DFT results

* GaN, nanosheet: GFN1-xTB (tight binding) min. optical phonon freq. at Γ (imag. as negative) 141.6 1/cm
* Co4InBi [P-6m2]: SevenNet-0 (machine-learned potential) min. optical phonon freq. at Γ (imag. as negative) -48.95 1/cm
* wurtzite LiF, +2% biaxial strain parallel to (11-20): DFT (PBEsol) min. optical phonon freq. at Γ (imag. as negative) 135.8 1/cm, average electronic part of the relative permittivity 1.897; vs lab value: unstrained LiF (cubic, Fm-3m): electronic permittivity 1.9
* HgMg3S2Se2 [P3m1, #156]: DFT (PBEsol) min. optical phonon freq. at Γ (imag. as negative) 28.00 1/cm
* hexagonal BN, +3.38% shear, axes [1-100] and [11-20]: rev-vdW-DF2 min. optical phonon freq. at Γ (imag. as negative) 33.31 1/cm
* MgZnO2 [P4/mmm], +3% biaxial strain in the (001) plane: DFT (PBEsol) min. optical phonon freq. at Γ (imag. as negative) 148.7 1/cm, average electronic part of the relative permittivity 4.371, polarization-averaged long-wavelength refractive index 2.091, optical anisotropy Δn (ne − no) -0.024
* Cu2AuAl [Fm-3m, #225]: r2SCAN meta-GGA min. optical phonon freq. at Γ (imag. as negative) 152.8 1/cm
* 4H-SiC, under 2 GPa: DFT (PBEsol) min. optical phonon freq. at Γ (imag. as negative) 188.5 1/cm, average electronic part of the relative permittivity 7.158; vs lab value: SiC (4-layer polytype, P63mc) at ambient pressure: electronic permittivity 6.56 (in the basal plane, long-wavelength limit of Cauchy fit to measured indices)